First-principles data

| Crystal | Space group | Case | Method | Remark | Result | experiment |
|---|---|---|---|---|---|---|
| CoPt2Cu | No. 123 | (110) surface, 3.8 Å thick film | DFT (PBEsol) | - | calculated band gap 0.00 eV | - |
| ZrSSe | No. 10 | 2D slab, 2L | HSE06+D3 | - | EA 5.20 eV | - |
| ordered Mg0.5Zn0.5SnO2 | No. 6 | N_O (site 1 of 4), on 1 of 16 sublattice sites | r2SCAN+rVV10 | - | net spin magnetization integrated over the cell 1 μ_B; highest spin moment of any atom 0.284 μ_B | - |
| La2SnPbO2 | No. 99 | - | DFT (PBEsol) | - | calculated band gap 0.00 eV | - |
| Y4Se3S | Pm-3m | neutral S-on-Se antisite, 32-atom cell, from the pure elements | PET-OMAD-S (machine-learned potential) | - | defect formation energy -0.61 eV | - |
| RuCo2NiAl4 | C2 | Cu substituting for Ni, 1 in 4 | DFT-LDA | - | DOS within ~0.4 eV of E_F 0.421 states/eV per atom; net spin magnetization integrated over the cell 0.000 μ_B; highest spin moment of any atom 0.001 μ_B | - |
| BaFeRhAs2 | I-4m2 | (100) surface, 6.0 Å film | mTASK | - | total magnetic moment per atom 0.54 μ_B/atom | - |
| Ti2Ag3 | I4/mmm | - | r2SCAN+D3(BJ)-ATM | - | total magnetic moment per atom 0.43 μ_B/atom | - |
| ordered PtCoSi0.5Ge0.5 | No. 99 | Ni_Co, Ni doping level: 25% | r2SCAN meta-GGA | - | DOS within ~0.4 eV of E_F 0.651 states/eV per atom; spin polarisation in the vicinity of the Fermi level -5.24 % | - |
| Hf2Al | I4/mcm | (100) surface, 13.5 Å film | BLYP | doubtful: it includes the strain energy of another functional's geometry | E_surf 1.65 J m⁻² | - |
| Ga2Al5P7 | No. 44 | neutral V_Al (site 3 of 3), supercell of 28 atoms | DFT (PBEsol) | - | average outward displacement of the defect's nearest neighbors -0.124 Å; max. displacement of host atoms 0.247 Å | - |
| Ca3VN3 | No. 63 | - | HSE06 hybrid DFT | - | volume per atom 15.8 A^3/atom | volume 16.02 Å³/atom (diffraction) |
| Hf3CoPt2Ge3 | No. 38 | - | SevenNet-l3i5 (machine-learned potential) | - | volume per atom 16.4 A^3/atom | - |
| Pt3Ni5 | No. 160 | (11-20) surface, 5.3 Å thick film | DFT (PBEsol) | - | total magnetic moment per atom 0.58 μ_B/atom | - |
| Mg2GeSe4 | No. 121 | (101) surface, 15.7 Å thick film | r2SCAN meta-GGA | - | E_surf 0.35 J m⁻² | - |
| MgYAu2 | P63/mmc | Cd substituting for Mg, 1 in 8 | r2SCAN meta-GGA | - | DOS within ~0.4 eV of E_F 0.503 states/eV per atom | - |